At the PET-OMat-S (machine-learned potential) level, Sn4SSe3 (P4/mmm) shows a volume of 27.1 Å³ per atom.

At the revPBE+U level, Zr2LaNaO6 (P4/mmm) (pressure: 12 GPa) shows a shear modulus (Hill average) of 75.63 GPa, a Young's modulus (Hill average) of 201.3 GPa, an elastic constant C11 of 351.3 GPa, an elastic constant C12 of 90.64 GPa and an elastic constant C13 of 132.3 GPa.

According to revPBE, Ti2SrPbO6 (P4mm) (remark: doubtful) has an electron effective mass of 0.66 electron masses.

At the PW91 level, TaNbC2 (P4/mmm) (remark: without LO-TO splitting) shows a highest zone-center phonon of 610 cm⁻¹.

At the MACE-MPA-0 (machine-learned potential) level, NbTaO5 (Pm) (-1.5% uniaxial deformation along [100]) shows a volume of 14.3 Å³ per atom.

At the DFT-PBE level, FeAl3Co4 (Im-3m) shows a formation energy of -0.45 eV per atom.

At the DFT-PBEsol level, a nanosheet of CdCl2 (in-plane uniaxial ε = +3%, ⊥ shortest lattice translation, other dimensions kept constant) (remark: without LO-TO splitting) shows a highest zone-center phonon of 227 cm⁻¹.

At the DFT (LDA) level, Zr2ScKO6 (I-42m) (pressure: 4.5 GPa) shows a volume of 12.1 Å³ per atom.

According to AM05, SnGaNiMn (F-43m) has a volume of 15.2 Å³ per atom.

According to DFT-PBEsol, cobalt pentlandite (Co9S8) (-2% uniaxial deformation along [001]) has a density of states within about 0.4 eV of the Fermi level of 0.394 states/eV per atom, an energy relative to the unstrained cell of 3.883 meV/atom and a uniaxial stress, positive in tension of -4.698 GPa.

According to DFT (LDA), NiCoFe2 (Imm2) (remark: doubtful: it includes the strain energy of another functional's geometry) has a formation energy of 0.12 eV per atom.

At the DFT-PBEsol level, Co3NiCu3Ag (P-6m2) shows a magnetic moment of 0.67 μB per atom.

According to MACE-MPA-0 (machine-learned potential), Co3Cu3Sn2 (R-3m) has a bulk modulus of 149 GPa.

According to HSE06@PBE, Ba2In2O5 (Ima2) (+1% uniaxial strain along [100]) has a calculated band gap of 2.24 eV. Experimentally, Ba2In2O5 (Ima2) has an optical gap of 2.94 eV (at an unstated temperature, by diffuse reflectance spectroscopy, on a polycrystal).

According to DFT (LDA), NiTi7Si8 (Pm) (ε_biax = +2.4% in the (001) plane, all other strains zero) has a density of states within about 0.4 eV of the Fermi level of 0.643 states/eV per atom.

At the DFT-PBE level, TiMg2SiO6 (R3) shows a hole mass (harmonic mean over directions) of 1.671 m_e.

According to SevenNet-l3i5 (machine-learned potential), TaCaO3 (Pm-3m) (-0.75% uniaxial deformation along [110]) has a volume of 13.0 Å³ per atom.

According to DFT-PBE, Sn2AlCr2 (Cmce) has a magnetic moment of 0.00 μB per atom.

At the DFT-PBEsol level, Ca4GeN4 (P21/c) (ε_biax = +3% in the (010) plane, all other strains zero) shows an electron effective mass of 0.31 electron masses.

At the PBE0@PBE level, Sn2GeSiO8 (I-4) shows a calculated smallest direct gap of 4.096 eV.

At the HSE06@PBE level, ZnPb2STe2 (P3m1) shows a calculated band gap of 1.44 eV.

According to PBE+SOC, MoW2Ta (F-43m) has a density of states within about 0.2 eV of the Fermi level of 0.427 states/eV per atom and a mean Fermi velocity of 7.289 10⁵ m/s.

At the MEAM (force field) level, CSi3 (R3m) (-2.4% biaxial strain in the (0001) plane) (remark: doubtful: it relaxed to a cell whose proportions differ from the given one's by over 8%) shows an energy relative to the unstrained cell of 13.90 meV/atom and a mean in-plane stress, positive in tension of -6.266 GPa.

According to DFT-PBE, FeAsS (P21/c) ((100)-plane biaxial strain: -3%) (remark: doubtful) has a lattice constant a of 5.767 Å, a lattice constant b of 5.497 Å, a lattice constant c of 5.584 Å, a density of 6.553 g/cm³, a mean distance to the nearest neighbour of 2.208 Å and a shortest distance from S to its first shell of neighbours of 2.149 Å. Experimentally, FeAsS (P21/c) has a = 5.761, b = 5.684, c = 5.767 Å (single crystal, 298 K, single-crystal X-ray diffraction, on the paper's own axes). Experimentally, unstrained FeAsS (arsenopyrite, P21/c) has a density of 6.1 g/cm³ (298 K).

At the RPBE level, TaN (P63/mmc) (-1.5% biaxial strain in the (11-20) plane) shows a density of states within about 0.2 eV of the Fermi level of 0.160 states/eV per atom and a mean Fermi velocity of 4.421 10⁵ m/s.

At the DFT-PBE level, Al2CuSiO6 (P-6m2) (pressure: 3 GPa) shows a volume of 10.3 Å³ per atom.

According to HSE06@PBE, SiSe2 (P3121) has a calculated band gap of 2.31 eV. In experiments on SiSe2 (phase not stated), the band gap is 2.4 eV.

According to DFT (LDA), PdFe7 (Im-3m) has a formation energy of 0.12 eV per atom.

According to PET-OMat-S (machine-learned potential), CdCoS2 (R3m) has a bulk modulus of 67 GPa.

According to DFT-r2SCAN, low quartz (SiO2) has a calculated band gap of 6.23 eV. When it is measured, the band gap is 9.0 eV (quartz, approximate).

According to r2SCAN+D3(BJ), Sn2ZnMgO6 (R3) (ε_biax = +1.5% in the (0001) plane, all other strains zero) has a calculated smallest direct gap of 2.584 eV.

According to optB88-vdW, SnC (P3m1) has a formation energy of 1.19 eV per atom.